Compound & Symmetry & Case & Theory & Remark & Result & experiment \\
\hline
NbMoSe2Te2 & P-6m2 & Bi substituting for Te, 1 in 8 & r2SCAN+rVV10 & - & lattice constant a 3.488 Å; lattice constant c 13.57 Å; mean distance from the doped site to its 3 nearest neighbours 2.901 Å; change in volume per atom -0.157 % & - \\
Ag₄Si₂SeSTe₄ & Cm & - & mBEEF & doubtful: it includes the strain energy of another functional's geometry & energy of mixing from Ag2SiSeTe2 and Ag2SiSTe2 in the Cmc21 structure 0.279 meV/atom & - \\
Cs$_{3}$Rb$_{3}$Bi$_{2}$ & P3m1, no. 156 & - & PBEsol & - & lattice constant a 6.437 Å; lattice constant c 11.72 Å; density 4.235 g/cm³; mean distance to the nearest neighbour 3.801 Å; shortest distance between two atoms 3.717 Å & - \\
LiNbO3-type MgTiO3 & R3c & - & MACE-MPA-0+D3(BJ) (machine-learned potential) & - & elastic constant C44 71.68 GPa; Poisson's ratio (Hill average) 0.286; longitudinal speed of sound in a polycrystal 8.383 km/s; transverse speed of sound in a polycrystal 4.588 km/s; elastic Debye temperature 699.3 K & MgTiO3 (R-3): Debye temperature 687 K (from elastic constants, from the density and sound velocities measured by Liebermann); MgTiO3 (ilmenite structure, R-3): longitudinal speed of sound 8.38 km/s (polycrystal), transverse speed of sound 4.49 km/s (polycrystal) \\
MgZn$_{2}$O$_{3}$ & P$\bar{3}$m1, no. 164 & (11$\bar{2}$0) facet, t$_{film}$ = 6.0 Å & r2SCAN+D3(BJ) & - & electron affinity 3.94 eV & - \\
In$_{3}$Ga$_{2}$As$_{2}$Sb$_{3}$ & I$\bar{4}$m2, no. 119 & (100) facet, t$_{film}$ = 4.4 Å & SOGGA & - & electron affinity 4.15 eV & - \\
Nb4B2SnAs & P-6m2 & (11-20) surface, 8.3 Å film & r2SCAN+SOC & - & work function 3.92 eV & - \\
MgZn3S2Se2 & R3m & neutral S vacancy (next to 4 Zn), 32-atom cell & r²SCAN & - & mean outward shift of the defect site's first shell of neighbours -0.073 Å; largest shift of a host atom 0.676 Å & - \\